formula	symmetry	case	method	remark	result	expt.
potassium chloride (KCl)	-	-	PET-OMat-S (machine-learned potential)	-	mean atomic volume 33 Å³/atom	volume 30.94 Å³/atom (diffraction)
Ti2FeCoNi2GaAl	Pmm2	1 + 1 superlattice	SevenNet-0 (machine-learned potential)	-	G_VRH 30.77 GPa; Hill Young's modulus E_H 87.41 GPa; highest phonon frequency at q = 0 for the cell used in the calculation 306.1 1/cm; ν_H 0.421; speed of sound (longitudinal, polycrystalline) 5.649 km/s; S-wave velocity of the polycrystalline material 2.091 km/s	-
chromium sulfide chloride (CrSCl)	-	two-dimensional crystal, two monolayers stacked with a 180° twist, chlorine above chlorine	TM	-	highest spin moment of any atom 2.968 Bohr magnetons	-
FeCo4Pd3	I4/mmm, tetragonal	-	SOGGA	-	ΔH_f 0.1 eV per atom	-
RbCsKCu3P2	R3m	1 + 1 superlattice	HSE06	-	electron effective mass m* 0.47 m₀	-
Ba2ZrNbO6	Pmma, orthorhombic	superlattice period 2 + 2	r2SCAN	-	mean atomic volume 14 Å³/atom	-
gamma-MoC	P-6m2	-	MACE-MPA-0 (machine-learned potential)	-	ΔH_f -0.1 eV per atom	formation enthalpy -8.4 kJ/mol (simple hexagonal, 298 K)
Ba2CPNI2	Cm, monoclinic	-	r2SCAN	-	electron effective mass m* 1.80 m₀	-
PdAu	P-3m1, trigonal	superlattice period 3 + 3	r2SCAN	-	mean atomic volume 16 Å³/atom	-
CaPt2BiSb	P2_1/m, monoclinic	-	r2SCAN	-	density ρ 10.60 g/cm^3; mean nearest-neighbour (NN) spacing 2.750 Å; cell parameter a 4.990 Å; b-axis lattice constant 4.575 Å; lattice constant c 10.56 Å; lattice parameter β (conventional cell) 98.72 deg	-
RhPt2AlGa	Cmmm	1 + 1 superlattice	PBEsol	-	calculated energy gap 0.0 eV	-
CuCo2Sn	P4/mmm, tetragonal	-	r2SCAN	doubtful: it relaxed to a cell whose proportions differ from the given one's by over 8%	mean atomic volume 14 Å³/atom	-
LuScNi2Al4	Amm2	1 + 1 superlattice	r2SCAN	-	ΔH_f -0.7 eV per atom	-
SnAsSe3	-	two-dimensional crystal	LDA	-	E_vac − E_F 5.3 eV	-
YSiGe	P6/mmm, hexagonal	superlattice period 3 + 3	r2SCAN	-	calculated energy gap 0.0 eV	-
InSb2Te4	-	two-dimensional crystal, two monolayers stacked with a 180° twist, tellurium above tellurium	r2SCAN+D3(BJ)	-	cell parameter a 4.285 Å; mean nearest-neighbour (NN) spacing 3.027 Å; thickness d from the bottommost to the topmost atom 25.83 Å; distance between the centres of the two layers 14.84 Å	-